First-principles data

HSE12 predicts that orthorhombic Sc₂Al₂AsS₃ (#44) has a volume of 18.4 Å³/atom.
DFT (PBEsol) predicts that monoclinic ScCuO₂ (#12) (remark: doubtful: it relaxed to a cell whose proportions differ from the given one's by over 8%) has a volume of 12.5 Å³/atom. In experiments on ScCuO2 (P63/mmc), the volume is 12.78 Å³/atom (200 K, diffraction).
DFT (PBEsol) gives tetragonal GeTe₂ (germanium ditelluride) (#136) a volume of 29.7 Å³/atom.
PET-OMat-S (machine-learned potential) gives CaLaPd2As2 (P-3m1) a volume of 22.3 Å³/atom.
PET-OMat-S (machine-learned potential) gives hexagonal NaAgLiSb (#186) (biaxially strained by +0.5% in the (0001) plane) a volume of 22.6 Å³/atom.
DFT (r2SCAN) predicts that monoclinic Cs₂KAc₃Te₆ (#12) has a volume of 45.4 Å³/atom.
PET-OMAD-S (machine-learned potential) gives tetragonal Mg₄CdTe₅ (#119) a volume of 33.5 Å³/atom.
PET-OMAD-S (machine-learned potential) predicts that CdBe2S2Se (Imm2) (-1.6% uniaxial strain along [100]) has a volume of 17.7 Å³/atom.
r2SCAN+rVV10 predicts that orthorhombic BaSrAu₂Ga₂Sn₄ (#38) has a volume of 25.3 Å³/atom.
DFT (r2SCAN) predicts that monoclinic Bi₂Te₂Se (#11) has a volume of 34.1 Å³/atom.
hybrid DFT (HSE06) gives orthorhombic LaNiGe₃ (#42) a volume of 18.7 Å³/atom.
PET-OMat-S (machine-learned potential) predicts that tetragonal In₅AlAs₆ (#115) has a volume of 28.5 Å³/atom.